Computed values

compound  space group  system  measured  method  remark  result
Al₂CoY  -  (001)-oriented film, ~14 Å thick, outermost Al replaced by Ge  -  HSE06 hybrid DFT  -  work function 4.28 eV
Pd₂US₄  C2/c, no. 15  -  -  HSE06 hybrid DFT  doubtful  calculated widest gap near the Fermi level 1.548 eV
SrBi2HfO6  R3  neutral O interstitial, 30-atom cell, from the pure elements  -  optPBE-vdW  doubtful: it includes the strain energy of another functional's geometry  formation energy 0.44 eV
B1 zinc oxide  -  cadmium on the zinc site, 1 in every 16 substituted  -  HSE06 hybrid DFT  doubtful: it includes the strain energy of another functional's geometry  substitution energy 1.23 eV
YHOS  P21/m  (010) surface, 5.8 Å film  -  DFT-LDA  doubtful: it includes the strain energy of another functional's geometry  surface energy 1.02 J/m²
hexagonal GaTe  P63/mmc  Zr substituting for Ga, 1 in 16  GaTe (P63/mmc): smallest direct gap 1.45 eV (film, optical transmission)  HSE06 hybrid DFT  -  calculated widest gap near the Fermi level 0.619 eV; calculated gap between filled and empty levels 0.000 eV
Zn₅Cu₄Rh(110)  P4/mmm, no. 123  6.3 Å thick layer  -  DFT (PBEsol)  doubtful: the cells may differ in a second way, such as a distortion that only some of them made, so their differences needn't come from the stated change  surface energy 1.46 J/m²
CrCsSe₂(112̄0)  R3̄m, no. 166  9.6 Å thick layer  -  r2SCAN+rVV10  -  electron affinity 2.83 eV
Co₃Cr(111)  Pm3̄m, no. 221  4.0 Å thick layer  -  r2SCAN meta-GGA  doubtful: the cells may be in different spin or electronic states, so their differences needn't come from the stated change  density of states within about 0.2 eV of the Fermi level 0.988 states/eV per atom; spin polarisation near the Fermi level -66.25 %; largest spin moment on one atom 3.031 μB
ScCuGa2  Cmcm  Au substituting for Cu, 1 in 8  -  MS0  -  density of states within about 0.4 eV of the Fermi level 0.376 states/eV per atom
Cu₂Ni₃Co  -  (0001)-oriented film, ~12 Å thick, outermost Ni replaced by Ru  -  HSE06 hybrid DFT  -  calculated band gap 0.00 eV
BiPdMg₄(001)  C2/c, no. 15  10.5 Å thick layer  -  r2SCAN meta-GGA  -  density of states within about 0.2 eV of the Fermi level 0.290 states/eV per atom
Sr3PbTe4  P4/mmm  -  -  vdW-DF2  -  electron effective mass 0.17 electron masses
Na3LiI4  Cmmm  Pb substituting for Na (site 2 of 2), 1 in 12  -  HSE06 hybrid DFT  -  calculated widest gap near the Fermi level 3.060 eV; calculated gap between filled and empty levels 1.197 eV; net spin moment of the cell 1 μB
AlZnCoRh(110)  F4̄3m, no. 216  8.2 Å thick layer  -  HSE12s  doubtful  spin polarisation near the Fermi level 1.52 %
Mo₂LaSi₂C  P4/mmm, no. 123  nitrogen on the carbon site, N doping level: 25%  -  r2SCAN meta-GGA  -  lattice constant a 4.225 Å; lattice constant c 5.478 Å; mean distance from the doped site to its 4 nearest neighbours 2.123 Å; change in volume per atom -0.546 %
AgIr₃Sc₄  R3̄m, no. 166  -  -  DFT (PBEsol)  -  volume 16.9 Å³ per atom
CrVTi₄N₆  C2/m, no. 12  -  -  HSE06 hybrid DFT  -  density of states within about 0.4 eV of the Fermi level 0.276 states/eV per atom; spin polarisation near the Fermi level -6.45 %; largest spin moment on one atom 2.524 μB
CdZn3S3Se  P3m1  neutral S vacancy (next to 3 Cd and 1 Zn), 32-atom cell, from the pure elements  -  DFT (PBEsol)  -  formation energy 2.21 eV
YMn2PN  Cmcm  La substituting for Y, 1 in 6  -  r2SCAN meta-GGA  doubtful: it relaxed to a cell whose proportions differ from the given one's by over 8%  substitution energy 0.44 eV
tetragonal Heusler Rh₂MnSb  -  -  -  HSE06 hybrid DFT  -  calculated band gap 0.00 eV
SrCaMnO4  I4mm  neutral Ca-on-Mn antisite, 28-atom cell  -  HSE06 hybrid DFT  -  calculated widest gap near the Fermi level 1.386 eV; calculated gap between filled and empty levels 0.281 eV; net spin moment of the cell 1 μB; largest spin moment on one atom 2.649 μB
ordered GaTe₀.₂₅Se₀.₆₂₅S₀.₁₂₅  P1, no. 1  chlorine on the tellurium site (site 2 of 2), 1 in every 4 substituted  -  r2SCAN+D3(BJ)  -  substitution energy -0.04 eV
HfTi₃CN₃  Amm2, no. 38  neutral missing carbon atom, 32 atoms per supercell  -  r2SCAN+SOC  -  density of states within about 0.4 eV of the Fermi level 0.379 states/eV per atom
PtSbSe(112̄0)  P3m1, no. 156  3.9 Å thick layer  -  r2SCAN meta-GGA  -  surface energy 0.52 J/m²
Cu₂Ac₂O₅(001)  C2/m, no. 12  9.8 Å thick layer  -  MACE-MPA-0 (machine-learned potential)  -  surface energy 1.31 J/m²
Sn₂PbTe₃(100)  Immm, no. 71  9.0 Å thick layer  -  HSE06 hybrid DFT  -  ionization energy 4.75 eV
ordered GaP₀.₆As₀.₄  Imm2, no. 44  -  -  MACE-MPA-0+D3(BJ) (machine-learned potential)  -  volume 21.2 Å³ per atom
PtFeTe₄  P2/m, no. 10  -  -  HSE06 hybrid DFT  -  magnetic moment 0.18 μB per atom
Ru4Al3B2  P4/mmm  -  -  rev-vdW-DF2  -  density of states within about 0.4 eV of the Fermi level 0.281 states/eV per atom
ordered ScMnSi₀.₅Ge₀.₅  Pmn2₁, no. 31  -  -  DFT (PBEsol)  not the ground state  calculated band gap 0.00 eV
NiKCs₃O₄  Cm, no. 8  -  -  DFT-LDA  -  density of states within about 0.4 eV of the Fermi level 0.652 states/eV per atom; spin polarisation near the Fermi level -79.77 %; largest spin moment on one atom 0.867 μB